crystal & symmetry & system & functional & remark & result & lab value \\
\hline
PdAg5Sn2 & Pmm2 & - & MACE-MPA-0 (machine-learned potential) & - & arithmetic mean of the Voigt and Reuss shear moduli 19.60 GPa; Young's modulus (Voigt–Reuss–Hill average) 53.89 GPa; Hill-averaged Poisson ratio 0.375; longitudinal wave velocity of the polycrystalline aggregate 3.178 km/s; S-wave velocity of the polycrystalline material 1.421 km/s; Debye temperature (elastic) 179.2 K & - \\
Ga6SbBi5 & Pmm2 & - & MACE-MPA-0 (machine-learned potential) & - & arithmetic mean of the Voigt and Reuss shear moduli 18.84 GPa; Young's modulus (Voigt–Reuss–Hill average) 49.63 GPa; Hill-averaged Poisson ratio 0.317; longitudinal wave velocity of the polycrystalline aggregate 3.207 km/s; S-wave velocity of the polycrystalline material 1.660 km/s; Debye temperature (elastic) 174.1 K & - \\
TaRePb$_2$Si$_2$ & C2/m & - & SevenNet-l3i5 (machine-learned potential) & - & arithmetic mean of the Voigt and Reuss shear moduli 40.75 GPa; Young's modulus (Voigt–Reuss–Hill average) 110.6 GPa; Hill-averaged Poisson ratio 0.357; longitudinal wave velocity of the polycrystalline aggregate 3.795 km/s; S-wave velocity of the polycrystalline material 1.790 km/s; Debye temperature (elastic) 227.9 K & - \\
Mg$_4$HfN$_4$ & P$\bar{4}$3m & - & PET-MAD-S 1.6 (machine-learned potential) & - & arithmetic mean of the Voigt and Reuss shear moduli 83.37 GPa; Young's modulus (Voigt–Reuss–Hill average) 206.6 GPa; elastic constant C$_{11}$ 244.8 GPa; elastic constant C$_{12}$ 75.64 GPa; elastic constant C$_{44}$ 82.58 GPa; Hill-averaged Poisson ratio 0.239 & - \\
MnCoNi6 & P4/mmm & - & MEAM (force field) & - & arithmetic mean of the Voigt and Reuss shear moduli 81.88 GPa; Young's modulus (Voigt–Reuss–Hill average) 214.2 GPa; elastic constant C$_{11}$ 255.8 GPa; elastic constant C$_{12}$ 150.1 GPa; elastic constant C$_{13}$ 151.2 GPa; elastic constant C$_{33}$ 255.2 GPa & - \\
InGa$_2$As$_3$ & P6$_3$mc & - & PET-OMat-S+D3(BJ) (machine-learned potential) & - & arithmetic mean of the Voigt and Reuss shear moduli 30.44 GPa; Young's modulus (Voigt–Reuss–Hill average) 78.08 GPa; elastic constant C$_{11}$ 100.9 GPa; elastic constant C$_{12}$ 44.21 GPa; elastic constant C$_{13}$ 29.28 GPa; elastic constant C$_{33}$ 132.4 GPa & - \\
MgCr$_4$O$_8$ & F$\bar{4}$3m & - & MACE-MPA-0 (machine-learned potential) & - & arithmetic mean of the Voigt and Reuss shear moduli 40.44 GPa; Young's modulus (Voigt–Reuss–Hill average) 107.9 GPa; elastic constant C$_{11}$ 152.8 GPa; elastic constant C$_{12}$ 86.02 GPa; elastic constant C$_{44}$ 45.98 GPa & - \\
B1 InN & - & - & GGA-PBE & - & arithmetic mean of the Voigt and Reuss shear moduli 95.98 GPa; Young's modulus (Voigt–Reuss–Hill average) 240.3 GPa; elastic constant C$_{11}$ 253.9 GPa; elastic constant C$_{12}$ 115.3 GPa; elastic constant C$_{44}$ 119.4 GPa; Hill-averaged Poisson ratio 0.252 & - \\
HfSiO4 & Cmmm & - & GGA-PBE & - & arithmetic mean of the Voigt and Reuss shear moduli 128.9 GPa; Young's modulus (Voigt–Reuss–Hill average) 327.5 GPa & HfSiO4 (I41/amd): Young's modulus = 297 GPa (powder, nanoindentation) \\
Fe$_2$PtNi$_5$ & Cmmm & - & MACE-MPA-0 (machine-learned potential) & - & arithmetic mean of the Voigt and Reuss shear moduli 99.46 GPa; Young's modulus (Voigt–Reuss–Hill average) 258.6 GPa & - \\
Pb$_3$CdSeTe$_3$ & Amm2 & - & PET-MAD-S 1.6 (machine-learned potential) & - & arithmetic mean of the Voigt and Reuss shear moduli 14.13 GPa; Young's modulus (Voigt–Reuss–Hill average) 35.74 GPa; Hill-averaged Poisson ratio 0.265; longitudinal wave velocity of the polycrystalline aggregate 2.447 km/s; S-wave velocity of the polycrystalline material 1.383 km/s; Debye temperature (elastic) 141.9 K & - \\
TaNb$_3$VN$_5$ & R3m & - & PET-MAD-S 1.6 (machine-learned potential) & - & arithmetic mean of the Voigt and Reuss shear moduli 86.81 GPa; Young's modulus (Voigt–Reuss–Hill average) 233.4 GPa; elastic constant C$_{11}$ 342.4 GPa; elastic constant C$_{12}$ 173.5 GPa; elastic constant C$_{13}$ 221.9 GPa; elastic constant C$_{33}$ 332.1 GPa & - \\
W$_2$Ag & Fmmm & - & EAM (force field) & - & arithmetic mean of the Voigt and Reuss shear moduli 82.64 GPa; Young's modulus (Voigt–Reuss–Hill average) 218.2 GPa; Hill-averaged Poisson ratio 0.320; longitudinal wave velocity of the polycrystalline aggregate 4.472 km/s; S-wave velocity of the polycrystalline material 2.299 km/s; Debye temperature (elastic) 299.1 K & - \\
CoRh & P-6m2 & - & SevenNet-0 (machine-learned potential) & - & arithmetic mean of the Voigt and Reuss shear moduli 57.48 GPa; Young's modulus (Voigt–Reuss–Hill average) 151.4 GPa; elastic constant C$_{11}$ 212.8 GPa; elastic constant C$_{12}$ 118.4 GPa; elastic constant C$_{13}$ 71.39 GPa; elastic constant C$_{33}$ 294.9 GPa & - \\
Cu$_2$S & Pn$\bar{3}$m & - & GGA-PBE & doubtful & arithmetic mean of the Voigt and Reuss shear moduli 2.41 GPa; Young's modulus (Voigt–Reuss–Hill average) 7.16 GPa; elastic constant C$_{11}$ 70.05 GPa; elastic constant C$_{12}$ 65.32 GPa; elastic constant C$_{44}$ 2.45 GPa; Hill-averaged Poisson ratio 0.482 & - \\
TiHf$_2$NbO$_8$ & Cmmm & - & MACE-MPA-0 (machine-learned potential) & - & arithmetic mean of the Voigt and Reuss shear moduli 83.10 GPa; Young's modulus (Voigt–Reuss–Hill average) 218.6 GPa; Hill-averaged Poisson ratio 0.315; longitudinal wave velocity of the polycrystalline aggregate 6.584 km/s; S-wave velocity of the polycrystalline material 3.421 km/s; Debye temperature (elastic) 495.2 K & - \\
Cu$_2$InGaO$_4$ & P$\bar{3}$m1 & - & AM05 & - & arithmetic mean of the Voigt and Reuss shear moduli 43.69 GPa; Young's modulus (Voigt–Reuss–Hill average) 118.8 GPa; elastic constant C$_{11}$ 184.0 GPa; elastic constant C$_{12}$ 83.75 GPa; elastic constant C$_{13}$ 106.2 GPa & - \\
B$_2$NP & P$\bar{6}$m2 & - & SevenNet-l3i5+D3(BJ) (machine-learned potential) & doubtful: it relaxed to a cell whose proportions differ from the given one's by over 8% & arithmetic mean of the Voigt and Reuss shear moduli 25.48 GPa; Young's modulus (Voigt–Reuss–Hill average) 69.95 GPa; elastic constant C$_{11}$ 339.9 GPa; elastic constant C$_{12}$ 265.7 GPa; elastic constant C$_{13}$ -7.42 GPa; elastic constant C$_{33}$ 56.03 GPa & - \\
ZrNbGe2Si2 & C2 & - & MACE-MPA-0 (machine-learned potential) & - & arithmetic mean of the Voigt and Reuss shear moduli 101.7 GPa; Young's modulus (Voigt–Reuss–Hill average) 252.6 GPa; Hill-averaged Poisson ratio 0.241; longitudinal wave velocity of the polycrystalline aggregate 6.761 km/s; S-wave velocity of the polycrystalline material 3.947 km/s; Debye temperature (elastic) 513.6 K & - \\
Co$_4$Pd & Cmcm & - & SevenNet-l3i5 (machine-learned potential) & - & arithmetic mean of the Voigt and Reuss shear moduli 52.84 GPa; Young's modulus (Voigt–Reuss–Hill average) 146.2 GPa & - \\
RuPdSi$_2$ & P2$_1$ & - & PET-OMat-S (machine-learned potential) & - & arithmetic mean of the Voigt and Reuss shear moduli 74.34 GPa; Young's modulus (Voigt–Reuss–Hill average) 198.0 GPa; Hill-averaged Poisson ratio 0.332; longitudinal wave velocity of the polycrystalline aggregate 6.035 km/s; S-wave velocity of the polycrystalline material 3.027 km/s; Debye temperature (elastic) 424.6 K & - \\
In3GaN3Sb & Pmm2 & - & MACE-MPA-0 (machine-learned potential) & - & arithmetic mean of the Voigt and Reuss shear moduli 31.82 GPa; Young's modulus (Voigt–Reuss–Hill average) 84.83 GPa & - \\
Ga5P3As2 & R3m & - & PET-OMat-S (machine-learned potential) & - & arithmetic mean of the Voigt and Reuss shear moduli 43.89 GPa; Young's modulus (Voigt–Reuss–Hill average) 108.4 GPa; elastic constant C$_{11}$ 133.3 GPa; elastic constant C$_{12}$ 39.66 GPa; elastic constant C$_{13}$ 30.76 GPa; elastic constant C$_{33}$ 145.5 GPa & - \\
Ti$_2$N$_2$O & Cmc2$_1$ & - & GGA-PBE & - & arithmetic mean of the Voigt and Reuss shear moduli 29.41 GPa; Young's modulus (Voigt–Reuss–Hill average) 80.46 GPa; Hill-averaged Poisson ratio 0.368; longitudinal wave velocity of the polycrystalline aggregate 7.111 km/s; S-wave velocity of the polycrystalline material 3.253 km/s; Debye temperature (elastic) 427.0 K & - \\
Mn$_3$PdFe$_3$ & R3 & - & PET-OMat-S (machine-learned potential) & - & arithmetic mean of the Voigt and Reuss shear moduli 58.49 GPa; Young's modulus (Voigt–Reuss–Hill average) 148.8 GPa; elastic constant C$_{11}$ 218.2 GPa; elastic constant C$_{12}$ 66.73 GPa; elastic constant C$_{13}$ 40.35 GPa; elastic constant C$_{33}$ 248.5 GPa & - \\
Si$_3$C$_5$ & P$\bar{4}$3m & - & LDA & - & arithmetic mean of the Voigt and Reuss shear moduli 235.8 GPa; Young's modulus (Voigt–Reuss–Hill average) 542.9 GPa; elastic constant C$_{11}$ 492.1 GPa; elastic constant C$_{12}$ 143.2 GPa; elastic constant C$_{44}$ 288.5 GPa & - \\
BCT-ZnO & - & - & vdW-DF & - & arithmetic mean of the Voigt and Reuss shear moduli 40.09 GPa; Young's modulus (Voigt–Reuss–Hill average) 108.5 GPa; relative energy vs. the sphalerite-type polymorph 15.98 meV/atom & ZnO (P63mc): shear modulus = 45.5 GPa (single crystal, 298 K), Young's modulus = 119 GPa (ceramic, 298 K, 0.5% porosity) \\
HfSi$_5$C$_6$ & Pm & - & GFN1-xTB (tight binding) & - & arithmetic mean of the Voigt and Reuss shear moduli 91.97 GPa; Young's modulus (Voigt–Reuss–Hill average) 235.9 GPa & - \\
ReO3-type WO$_3$ & - & - & BLYP & - & arithmetic mean of the Voigt and Reuss shear moduli 119.4 GPa; Young's modulus (Voigt–Reuss–Hill average) 304.4 GPa; total energy with respect to the P6/mmm structure -8.75 meV/atom; Hill-averaged Poisson ratio 0.274; longitudinal wave velocity of the polycrystalline aggregate 7.561 km/s & - \\
CrFe$_3$O$_6$ & R3 & - & PET-OMat-S (machine-learned potential) & - & arithmetic mean of the Voigt and Reuss shear moduli 88.85 GPa; Young's modulus (Voigt–Reuss–Hill average) 230.6 GPa; elastic constant C$_{11}$ 320.7 GPa; elastic constant C$_{12}$ 146.0 GPa; elastic constant C$_{13}$ 125.1 GPa; elastic constant C$_{33}$ 281.2 GPa & - \\
Ga$_2$InN$_3$ & P$\bar{3}$m1 & - & r²SCAN & - & arithmetic mean of the Voigt and Reuss shear moduli 126.2 GPa; Young's modulus (Voigt–Reuss–Hill average) 317.6 GPa; elastic constant C$_{11}$ 413.0 GPa; elastic constant C$_{12}$ 145.1 GPa; elastic constant C$_{13}$ 93.72 GPa & - \\
Zn$_2$HgS$_2$Te & P3m1 & keeping the Cd$_2$HgS$_2$Te lattice & GGA-PBEsol & - & arithmetic mean of the Voigt and Reuss shear moduli 15.70 GPa; Young's modulus (Voigt–Reuss–Hill average) 39.41 GPa; elastic constant C$_{11}$ 41.46 GPa; elastic constant C$_{12}$ 18.44 GPa; elastic constant C$_{13}$ 13.03 GPa; elastic constant C$_{33}$ 73.81 GPa & - \\